Simulation summary

| compound | space group | system | method | remark | result | experiment |
|---|---|---|---|---|---|---|
| AlB2As3 | No. 119 | under 5 GPa pressure | HSE | - | computed min. direct gap 1.392 eV | - |
| TeSeO6 | No. 148 | 1:1 superlattice | r²SCAN | - | mean atomic volume 10 Å³/atom | - |
| Sr2Cu2In | No. 71 | - | LDA | doubtful: it includes the strain energy of another functional's geometry | formation energy per atom -0.2 eV atom⁻¹ | - |
| Cd5Cu | P-3m1 | on the lattice of Ag5Cu | GGA-PBEsol | - | computed E_gap 0.0 eV | - |
| SrSc2Se4 | No. 227 | - | GGA-PBEsol | - | lowest optical phonon frequency at Γ (imaginary shown as negative) 53.02 1/cm; direction-averaged optical dielectric constant 6.843; n∞ (orientational average) 2.616; birefringence (ne − no) 0.000 | - |
| Sc2S | No. 129 | (100) in-plane biaxial strain of +0.75% | HSE | without LO-TO splitting | maximum zone-center phonon frequency (no LO-TO splitting) 346 1/cm | - |
| BaSrSn2Se6 | No. 38 | - | MACE-MPA-0 (machine-learned potential) | without LO-TO splitting | maximum zone-center phonon frequency (no LO-TO splitting) 155 1/cm | - |
| Ca4SeTe3 | No. 65 | - | LDA | doubtful: it includes the strain energy of another functional's geometry | formation energy per atom -1.8 eV atom⁻¹ | - |
| Cu2Lu2STe3 | C2 | - | HSE | - | computed E_gap 0.7 eV | - |
| stannite-type Cu2CdGeTe4 | - | - | r²SCAN | - | mean atomic volume 29 Å³/atom | - |
| Ti3Pt | Pm-3n | +2% biaxial strain in the (111) plane | PET-OMAD-S (machine-learned potential) | - | lowest optical phonon frequency at Γ (imaginary shown as negative) 117.6 1/cm | - |
| Ba6Se3Te2S | C2/m | - | revPBE0 | - | vt (polycrystal) 2.061 km s⁻¹; Debye temperature derived from elastic moduli 200.6 K | - |
| InNiSn | No. 216 | - | r²SCAN | - | theoretical density 8.253 g/cm3; nearest-neighbor distance averaged over all atoms 2.673 Å; a-axis lattice constant 6.173 Å; average distance from the Sn site to its 4 nearest neighbors 2.673 Å | - |
| Fe8Ga2AlZn | P-1 | - | LDA | - | density of states N(E) averaged over approximately EF ± 0.4 eV 0.479 states/eV per atom; spin polarisation near the Fermi level -16.17 %; largest local magnetic moment (spin contribution) 2.380 μB | - |
| Hg4SiGe3Te4 | No. 156 | - | HSE | doubtful | density of states N(E) averaged over approximately EF ± 0.4 eV 0.107 states/eV per atom | - |
| CsRbAl2S4 | No. 5 | uniaxial [010] strain of -1% | N12-SX | - | computed min. direct gap 4.570 eV | - |
| KI2 | No. 12 | - | r²SCAN | - | mean atomic volume 49 Å³/atom | - |
| TiNiB4 | No. 65 | - | GGA-PBEsol | - | Debye temperature derived from elastic moduli 805.3 K | - |
| AlPSSe3 | P1 | - | PET-OMAD-S (machine-learned potential) | - | lowest optical phonon frequency at Γ (imaginary shown as negative) 50.87 1/cm | - |
| rock-salt magnesium monosulfide | No. 225 | - | PET-MAD-S 1.6 (machine-learned potential) | without LO-TO splitting | maximum zone-center phonon frequency (no LO-TO splitting) 240 1/cm | highest zone-centre phonon 240 cm⁻¹ (infrared spectroscopy) |
| molybdenum(IV) telluride | No. 186 | - | r²SCAN+rVV10 | doubtful: the k-mesh, or the interpolation on it, may be too coarse | c-axis component of the lattice thermal conductivity tensor at 300 K 0.981 W m⁻¹ K⁻¹ | MoTe2 (P63/mmc): thermal conductivity 2.5 W/(m K) (single crystal, along c, 300 K, TDTR) |
| HfZr3Zn2 | No. 99 | - | HSE | - | mean atomic volume 20 Å³/atom | - |
| BaZnTe2O7 | Ama2 | - | BEEF-vdW | - | computed E_gap 1.7 eV | - |
| Y3PdIn2Al3 | No. 189 | - | optPBE-vdW | - | mean atomic volume 22 Å³/atom | - |